First-principles data

r²SCAN+rVV10 run on SrSb₂ [P2₁/m, #11] finished: net magnetic moment μ = 0.00 μB/atom
PBEsol, with HSE06's band energies run on half-Heusler MgNaP, carriers: holes finished: hole mobility μh along the most favorable axis, calculated with full matrix elements = 16 cm2/V·s, hole mobility weighted by the density-of-states effective mass to the power 3/2 = 77 cm2/V·s, hole transport lifetime τtr = 11 fs, magnitude of the thermoelectric power α for hole doping of 10¹⁸ cm⁻³ within that model = 620 μV K⁻¹, relative contribution of acoustic phonons to the hole resistivity = 25 %, valence-band DOS mass m*_DOS based on HSE06 band energies = 2.85 mₑ
r²SCAN+D4 run on Ho₅O₇Cl [R-3m, #166] (remark: 4f levels left out) finished: calculated band gap = 4.78 eV
HSE06 hybrid DFT run on Sn₂ZrO₆ [P-31m, #162] finished: calculated Eg (direct) = 5.02 eV
r²SCAN+rVV10 run on TlTe₂ [I4/mmm, #139] finished: transparency bandwidth above the lowest plasmon energy = 0.00 eV, energy width of the hyperbolic regime = 2.48 eV, C* = 18, color coordinate L* = 87, a* = -6, b* = 17
r2SCAN meta-GGA run on KFe2As2 [I4/mmm] finished: ρ_calc = 4.61 g cm⁻³, cohesive energy = 3.55 eV per atom, DOS at the Fermi level = 0.39 per eV per atom
r2SCAN meta-GGA run on Al₃CsO₅ [C2/c, #15] finished: atomic volume = 16.4 A^3/atom
r2SCAN meta-GGA run on Sn₂Al₃Zn₃Li₁₂ [R3m, #160] finished: frequency of the lowest Γ-point optical mode = 50 cm^-1, highest Γ-point phonon frequency without LO–TO splitting = 409 cm^-1
r²SCAN+rVV10 run on Ta₃Ca₂Na₂O₁₀ [I4/mmm, #139] finished: atomic volume = 12.9 A^3/atom [observed: volume 12.73 Å³/atom (diffraction)]
r2SCAN meta-GGA run on PaThC₂ [R-3m, #166] finished: mean linear thermal expansion coefficient at 300 K within the full quasi-harmonic approximation (r2SCAN) = 6.3 ×10⁻⁶ K⁻¹, fraction of the positive thermal expansion cancelled by negative-Grüneisen phonons at 300 K (r2SCAN) = 0.0 %
r2SCAN meta-GGA run on CaI₃SCN [Pmn2₁, #31] finished: ρ_calc = 3.57 g cm⁻³, energy relative to competing phases = 192 meV atom⁻¹, cohesive energy = 3.64 eV per atom
r²SCAN+rVV10 run on Cu3ZnScTe4 [P-43m] finished: calculated band gap = 1.34 eV
r2SCAN meta-GGA run on IrYP [Pnma, #62] finished: atomic volume = 17.0 A^3/atom
r2SCAN meta-GGA run on V₂ZrH₃ [C2, #5] finished: formation energy per atom = -0.36 eV per atom
r²SCAN+rVV10 run on NbSnS₂ [P6₃/mmc, #194] finished: atomic volume = 20.9 A^3/atom [observed: volume 20.78 Å³/atom (diffraction)]
r2SCAN meta-GGA run on FeLuB₄ [Cmmm, #65] finished: atomic volume = 9.1 A^3/atom